| compound | symmetry | system | functional | result | experiment |
|---|---|---|---|---|---|
| ZrTi4N5 | I4/m | - | r2SCAN meta-GGA | B0 282 GPa | - |
| HfTi2C2Sb2 | R-3m | - | r2SCAN meta-GGA | B0 59 GPa | - |
| Hf2Ta2Cu2Ge2Si4SeS | P4mm | - | r2SCAN meta-GGA | modulus of rigidity (G) 89 GPa; E-modulus 221 GPa | - |
| Hf2N2Po | C2/c | - | the study of doping limits (r2SCAN, against HSE06's band edges) | p-type doping limit above the VBM -0.66 eV; n-type doping limit (E_CBM − EF) 0.00 eV | - |
| NaCl-type SrO | - | - | r2SCAN, at 300 K with vibrations | vibrationally corrected r²SCAN volume at 300 K 17.41 Å³ per atom | volume = 17.18 Å³/atom (diffraction) |
| Pd6SiSb | Pmc21 | (110) facet | r2SCAN meta-GGA | workfunction 4.74 eV | - |
| VW3C4 | P63/mmc | - | DFT (PBEsol) | formation energy from the elements -0.27 eV/atom | - |
| Mg2PtGa | P63/mmc | (0001) facet | r2SCAN meta-GGA | surface energy 0.87 J/m^2 | - |
| CuScS2 | P3m1 | - | r2SCAN meta-GGA | volume per atom 18.1 Å³ per atom | volume = 18.40 Å³/atom (diffraction) |
| ZnBeTe2 | I-42d | (110) surface, slab: large | the study of adsorption in HSE06 (starting from r2SCAN+rVV10's structures) | energy of adsorption of CO from the Heyd–Scuseria–Ernzerhof (HSE06) functional -0.66 eV | - |
| Be3AlN3 | R3m | (11-20) facet | r2SCAN meta-GGA | ionization potential (IP) 5.62 eV | - |
| LiLa3MgO6 | R-3c | elements: metals | r2SCAN meta-GGA | energy cost of the most favourable interchange of two atoms of different species 0.38 eV | - |